According to GGA-PBEsol, KLaIrO₄ (space group I4mm) ((110) biaxial strain, ε = -0.75%) has an out-of-plane strain normal to (110) of 0.725 %.
At the GGA-PBEsol level, Ba₃Mn₂O₈ (space group R-3m) (+1.5% uniaxial deformation along [0001], cell otherwise fixed) (remark: doubtful) shows a hole effective mass m_h* harmonically averaged over directions of 4.724 m_0.
According to GGA-PBEsol, wurtz-stannite Cu₂ZnSiS₄ ((001) biaxial strain, ε = -1.2%) has a distance from S to its farthest first-shell neighbor of 2.333 Å and an out-of-plane strain normal to (001) of 0.783 %.
At the WC level, TaNbP₂ (space group C2) (C2 configuration) shows a calculated VBM–CBM gap of 0.00 eV.
At the AM05 level, SbPt₇ (space group Fm-3m) shows a N(E) within ~0.2 eV of E_F of 1.081 states/eV per atom.
At the GGA-PBE level, Ta₂O₅ (space group Cmmm) ((100) biaxial strain, ε = -0.5%) shows a cell volume per atom of 13.9 A^3/atom. In experiments on unstrained Ta2O5 (Pmmm), the volume is 12.73 Å³/atom (diffraction).
At the SevenNet-0 (machine-learned potential) level, Ba₂CaTi₃O₉ (space group P4/mmm) (remark: without LO-TO splitting) shows a highest phonon wavenumber at q = 0 (without LO–TO splitting) of 784 cm^-1.
At the revPBE level, hcp Ni (space group P63/mmc) (+3% biaxial strain in the (0001) plane, other dimensions held) (remark: without LO-TO splitting) shows a highest phonon wavenumber at q = 0 (without LO–TO splitting) of 265 cm^-1.
According to GGA-PBE, GeSiCSn (space group Pmm2) has a unit-cell parameter a of 3.271 Å, a lattice constant b of 4.006 Å, a lattice constant c of 5.636 Å, a ρ of 5.203 g/cm³ and a mean nearest-neighbour distance of 2.135 Å.
At the PET-OMat-S (machine-learned potential) level, AgCrS₂ (space group R3m) (remark: without LO-TO splitting) shows a highest phonon wavenumber at q = 0 (without LO–TO splitting) of 365 cm^-1.
At the GGA-PBE level, HfNiSi₄ (space group R-3m) shows a N(E) within ~0.2 eV of E_F of 0.322 states/eV per atom.
According to MACE-MPA-0 (machine-learned potential), Ag2In (space group Cm) (-2.4% biaxial strain in the (001) plane) has a cell volume per atom of 19.4 A^3/atom.
At the GGA-PBEsol level, ZrWSi₄ (space group P2) shows a cell volume per atom of 14.6 A^3/atom.
At the PBE+D3(BJ) level, Cu₂GaAlTe₄ (space group I-4) (-1.2% axial strain in the [100] direction) shows a hole effective mass m_h* harmonically averaged over directions of 0.127 m_0.
According to SCAN, Sr2PbRuO6 (space group I4/m) has a N(E) within ~0.2 eV of E_F of 0.989 states/eV per atom and a largest on-site spin moment of 0.001 μB.
At the GGA-PBEsol level, cubic perovskite SrNbO₃ (+2.4% biaxial strain parallel to (001), zero out-of-plane strain) (remark: doubtful: the k-mesh, or the interpolation on it, may be too coarse) shows a DOS(E_F) of 0.255 states/eV per atom.